Calculated properties

Q: What does PET-OMat-S (machine-learned potential) give for V$_{4}$SiS$_{8}$ [F$\bar{4}$3m]?
A: The volume is 17.1 Å^3/atom.

Q: What does r2SCAN meta-GGA give for Ga$_{3}$PSb$_{2}$ [I$\bar{4}$m2]?
A: The volume is 25.8 Å^3/atom.

Q: What does SevenNet-0 (machine-learned potential) give for PdCo$_{8}$ [I4/mmm] ((001) biaxial strain, ε = +1%)?
A: The volume is 11.4 Å^3/atom.

Measurements on Si (Fd-3m) at ambient pressure find a volume of 20.02 Å³/atom (diffraction).
Q: What does SCC-DFTB (tight binding) give for bct elemental silicon [I4/mmm] (under an applied pressure of 2 GPa)?
A: The volume is 21.1 Å^3/atom.

As measured, LiF (Fm-3m) has a volume of 8.17 Å³/atom (diffraction).
Q: What does r2SCAN meta-GGA give for zinc-blende lithium fluoride?
A: The volume is 9.8 Å^3/atom.

Task: estimate the PET-OMat-S (machine-learned potential) result for Cs$_{2}$Al$_{2}$P$_{2}$S [C2/m].
Answer: volume 28.6 Å^3/atom

Task: estimate the HISS+SOC result for ZrHfAg [P4/nmm].
Answer: volume 21.4 Å^3/atom

Q: What does r2SCAN meta-GGA give for TiMo$_{2}$Ni$_{9}$ [Fmmm]?
A: The volume is 11.5 Å^3/atom.

Q: What does PET-MAD-S 1.6 (machine-learned potential) give for magnesium germanium nitride [R$\bar{3}$m]?
A: The volume is 13.8 Å^3/atom.

Task: estimate the PET-OMAD-S (machine-learned potential) result for MgBe$_{3}$P$_{2}$N$_{6}$ [P1].
Answer: volume 8.5 Å^3/atom

Q: What does DFT (PBEsol) give for NaBrF$_{2}$ [P6$_{3}$/mmc]?
A: The volume is 18.3 Å^3/atom.

Task: estimate the HSE06 hybrid DFT result for In$_{3}$AlPAs$_{3}$ [R3m] (ε_[1$\bar{1}$00] = +3%, uniaxial).
Answer: volume 26.7 Å^3/atom

Q: What does r2SCAN meta-GGA give for HfFeGa5 [P4/mmm] (-3.6% uniaxial strain along [100])?
A: The volume is 15.4 Å^3/atom.

Q: What does DFT-LDA give for InAl3Sb2As2 [Cm]?
A: The volume is 26.5 Å^3/atom.

Task: estimate the TM result for TaNb$_{2}$Cr$_{2}$Mo [Cmmm] ((010) biaxial strain, ε = -2.4%).
Answer: volume 14.9 Å^3/atom

Task: estimate the DFT (PBEsol) result for Zr$_{4}$SiSn [I422].
Answer: volume 20.6 Å^3/atom

Q: What does SCAN give for Ta$_{4}$Nb$_{3}$ [R$\bar{3}$m]?
A: The volume is 17.7 Å^3/atom.

Q: What does DFT (PBEsol) give for YRhPdIn [F-43m]?
A: The volume is 18.2 Å^3/atom.

In experiments on Ti6O (P-31m), the volume is 15.43 Å³/atom (diffraction).
Q: What does r2SCAN meta-GGA give for Ti6O [P-31m]?
A: The volume is 15.2 Å^3/atom.

As measured, NbSe2Br2 (C2/m) has a volume of 25.58 Å³/atom (293 K, diffraction).
Q: What does DFT-LDA give for NbSe2Br2 [C2/m]?
A: The volume is 24.0 Å^3/atom.

In experiments on Ti2Co (Fd-3m), the volume is 12.70 Å³/atom (diffraction).
Task: estimate the PET-OMat-S (machine-learned potential) result for Ti$_{2}$Co [I4/mmm].
Answer: volume 14.3 Å^3/atom

Task: estimate the rev-vdW-DF2 result for Sn$_{2}$GeSi [C2].
Answer: volume 28.3 Å^3/atom

Experiment gives RuAl (Pm-3m) a volume of 13.39 Å³/atom (diffraction).
Task: estimate the DFT (PBEsol) result for ruthenium monoaluminide [P4/mmm].
Answer: volume 13.2 Å^3/atom

Q: What does optB88-vdW give for MgZnO$_{2}$ [Pmmn]?
A: The volume is 9.9 Å^3/atom.